Calculated properties

Task: estimate the r²SCAN+SOC result for Mg₃RhGa₂ in Immm (ε_[100] = -2%, uniaxial).
Answer: V/N 18 Å³ per atom

Task: estimate the DFT-r2SCAN result for IrPtNi₂Ge₂ in P4mm.
Answer: ρ(300 K) 36 micro-ohm cm

Q: What does HISS give for Mg2Hg2S3Se in R3m?
A: The V/N is 25 Å³ per atom.

Task: estimate the N12-SX result for LiNbFeSn in F4̄3m.
Answer: computed electronic band gap 1.2 eV

Task: estimate the TASK result for Tl₂TeSeO₆F₂ in Pm.
Answer: me* 0.58 m₀

Q: What does DFT-PBEsol give for CaLaAgTe₃ in P2₁/m?
A: The polycrystalline transverse sound velocity is 1.879 km/s and the Debye temperature from elastic constants is 200.0 K.

Q: What does HSE06+D3 give for elemental chlorine in I4/m (remark: without LO-TO splitting)?
A: The ω_max(Γ) is 564 cm^-1.
Measurements on Cl (Cmce) find a highest zone-centre phonon of 540 cm⁻¹ (15 K, Raman spectroscopy).

Q: What does SevenNet-l3i5 (machine-learned potential) give for MgMn₂Au₃ in P4/mmm (remark: not the ground state; doubtful: it relaxed to a cell whose proportions differ from the given one's by over 8%; without LO-TO splitting)?
A: The ω_max(Γ) is 225 cm^-1.

Q: What does DFT-PBEsol give for Hf₃Ni₂Cu in P4/mmm (remark: without LO-TO splitting)?
A: The ω_max(Γ) is 162 cm^-1.

Q: What does Stillinger-Weber (force field) give for 10H-ZnS in P63mc (-1.6% biaxial strain in the (0001) plane)?
A: The energy relative to the unstrained structure is 3.944 meV per atom and the direction-averaged in-plane stress σip (positive for tension) is -2.236 GPa.

Q: What does DFT-HSE06 give for Ti₃Mo₃Au₂ in R32?
A: The computed electronic band gap is 0.0 eV.

Task: estimate the DFT-r2SCAN result for AgBSe₂ in Cc.
Answer: min. optical phonon freq. at Γ (imag. as negative) 28.88 cm^-1

Q: What does HSE12 give for MoPt₄ in I4/m (remark: without LO-TO splitting)?
A: The ω_max(Γ) is 179 cm^-1.

Task: estimate the DFT-r2SCAN result for KCd₂AlS₄ in I4̄2m.
Answer: me* 0.21 m₀

Q: What does DFT-HSE06 give for NiPd₃In₈ in Pm3̄m?
A: The E_f is -0.5 eV atom⁻¹.

Q: What does DFT-PBEsol give for V₂CPb in P6₃/mmc?
A: The min. optical phonon freq. at Γ (imag. as negative) is 47.75 cm^-1.